First-principles data

- Al$_2$NiCo (P2$_1$): PBEsol lattice parameter a 4.563 Å, unit-cell edge length b 4.558 Å, lattice parameter c 4.569 Å, volumetric mass density 5.996 g/cm3, mean distance to the closest neighbouring atom 2.380 Å, lattice angle β of the conventional cell 90.21 deg
- cubic AlN (F$\bar{4}$3m): PBEsol average volume per atom 10.5 Å3/atom [lab value: AlN (P63mc): volume = 10.43 Å³/atom (diffraction)]
- 4H-SiC (P63mc), neutral C-on-Si antisite (site 2 of 2), 32-atom cell, C-rich: PBE+D3(BJ) defect formation energy 3.20 eV
- FeRu3, (0001) film, about 8 Å thick, with Pd for the outermost Fe: PBEsol mean distance to the closest neighbouring atom 2.549 Å, thickness between the outermost atoms 6.536 Å, distance from a substituted site to the nearest host atom in the film 2.644 Å
- rock-salt PbTe (Fm-3m), (110) surface, 18.6 Å film: PW91 electron affinity (EA) 4.04 eV [lab value: PbTe (cubic, Fm-3m): electron affinity = 4.6 eV (298 K)]
- GaLiNa$_2$As$_2$ (Cmce): PBE ΔH$_f$ -0.56 eV per atom
- GeO$_2$ (P4$_3$2$_1$2), (100) face, 10.0 Å film: HSE06 calculated band gap 4.98 eV [lab value: bulk GeO2 (rutile, P42/mnm): band gap = 4.68 eV (10 K, optical absorption)]
- Al$_3$In$_3$As$_2$Sb$_4$ (P3m1), neutral As on the Sb site (site 2 of 4), 48-atom cell: LDA calculated highest occupied to lowest unoccupied eigenvalue gap 0.000 eV
- Ta2CuAl (Pmmm): PET-MAD-S 1.6 (machine-learned potential) average volume per atom 15.5 Å3/atom
- Ca$_2$BaF$_6$ (Immm), (010) face, 5.8 Å film: PBE+D3 electron affinity (EA) 2.00 eV
- Al$_2$GaInN$_4$ (Pm), neutral Al vacancy (site 2 of 2), 32-atom cell: r2SCAN net spin magnetisation per cell 3 Bohr magnetons, largest local magnetic moment (spin contribution) 0.485 Bohr magnetons
- Ga$_2$SeS (Cm), 2D sheet, 1 layer: PBE+D3 VBM depth below vacuum 6.02 eV
- Ti2VFe3 (P-3m1): PBE (remark: doubtful) density of electronic states g(E) within roughly 0.4 eV on either side of the Fermi level 0.771 states/eV per atom, spin polarization ratio near the Fermi energy 32.02 %
- C15 MgZn2 (Fd-3m), neutral H interstitial, 24-atom cell, Mg-rich: PET-MAD-S 1.6 (machine-learned potential) defect formation energy 0.85 eV
- α-GaN, (11$\bar{2}$0) face, 8.0 Å film: PBE0@PBE calculated E$_g$^dir 3.717 eV [lab value: bulk GaN (wurtzite, P63mc): band gap = 3.5 eV]
- ZrTiSe4 (P2/m), neutral Zr-on-Ti antisite, 24-atom cell: rev-vdW-DF2 density of electronic states g(E) within roughly 0.4 eV on either side of the Fermi level 0.235 states/eV per atom
- Bi$_2$O$_2$Se (I4/mmm), neutral O vacancy, 25-atom cell, from the pure elements: PBE defect formation energy 3.16 eV
- BiGa$_2$Se$_4$ (P4/nnc), Al substituting for Ga (site 1 of 2), 1 in 8: r2SCAN lattice parameter a 7.877 Å, lattice parameter c 12.61 Å, mean distance between the dopant and its 4 nearest neighbours 2.411 Å, per-atom volume change ΔV/V$_0$ -0.103 %
- CdMgTe$_2$ (P$\bar{4}$m2), Bi substituting for Mg, 1 in 8: PBE largest local magnetic moment (spin contribution) 0.396 Bohr magnetons
- MoPBr (P6$_3$mc), 2D sheet, 4 layers: PBE+D3(BJ) mean distance to the closest neighbouring atom 2.492 Å, thickness between the outermost atoms 21.94 Å, average spacing between adjacent layers 6.170 Å
- Al$_5$In$_3$P$_8$ (Cm), Ge substituting for P (site 8 of 8), 1 in 16: PBEsol substitution energy E$_{sub}$ 1.86 eV
- PtSnTe$_4$ (C2/m), (100) face, 21.9 Å film: PBEsol mean distance to the closest neighbouring atom 2.752 Å, extent of the slab's atomic coordinates along the surface normal 19.60 Å, shortest interatomic distance d$_{min}$ 2.687 Å
- TlGaAlP3 (Imm2): HSE06@PBE calculated E$_g$^dir 1.419 eV
- AuPd, slab cut parallel to the (11$\bar{2}$0) plane, about 7 Å thick ({110} on the underlying cubic axes), with Ni for the outermost Pd: PBEsol spin polarization ratio near the Fermi energy -54.25 %, largest local magnetic moment (spin contribution) 0.812 Bohr magnetons
- PdPtSi (I$\bar{4}$m2), neutral Si vacancy, 24-atom cell, from the pure elements: PET-MAD-S 1.6 (machine-learned potential) (remark: doubtful) defect formation energy 2.06 eV
- SnPbCa$_2$O$_6$ (C2/m): SevenNet-0+D3(BJ) (machine-learned potential) ΔH$_f$ -2.10 eV per atom
- SnNbHfS$_6$ (P3m1), Zr substituting for Hf, 1 in 4: r²SCAN+D3(BJ) density of electronic states g(E) within roughly 0.4 eV on either side of the Fermi level 0.243 states/eV per atom
- In$_2$NSb (R3m): PBEsol calculated band gap 0.00 eV
- Ta$_2$N (P$\bar{3}$m1), (10$\bar{1}$0) face, 10.8 Å film: PBE mean distance to the closest neighbouring atom 2.135 Å, extent of the slab's atomic coordinates along the surface normal 9.348 Å, shortest interatomic distance d$_{min}$ 2.061 Å
- ZnCd$_2$Cl$_6$ (C2/m): LDA electron band mass 0.78 m_e
- ZnMgO$_2$, slab cut parallel to the (110) plane, about 8 Å thick ({100} on the underlying cubic axes): HSE06@PBE VBM depth below vacuum 5.90 eV
- BiIn (P4/nmm): PBE average volume per atom 31.5 Å3/atom [lab value: volume = 29.88 Å³/atom (diffraction)]